- Zr5Al (Cmmm): r²SCAN EFG tensor eigenvalue Vzz for Al 0.72 ×10²¹ V/m², asymmetry parameter of the electric field gradient at Al 0.20, Al quadrupolar coupling constant CQ (absolute value) 2.54 MHz, Al NQR frequency ν_NQR (highest line) 0.755 MHz
- barite (BaSO4): r²SCAN B/G 2.91, longitudinal acoustic velocity 4.38 km s⁻¹, transverse sound velocity 2.13 km s⁻¹, average speed of sound 2.39 km s⁻¹, TD 292 K, minimum lattice thermal conductivity 0.81 W/m·K [lab value: longitudinal speed of sound 4.29 km/s (barite), transverse speed of sound 2.26 km/s (from the shear modulus and density)]
- CrSe3 (P2_1/m): r²SCAN+rVV10 volume 22.8 Å³/atom
- Na2TlScI6 (R3): r²SCAN+rVV10 volume 38.4 Å³/atom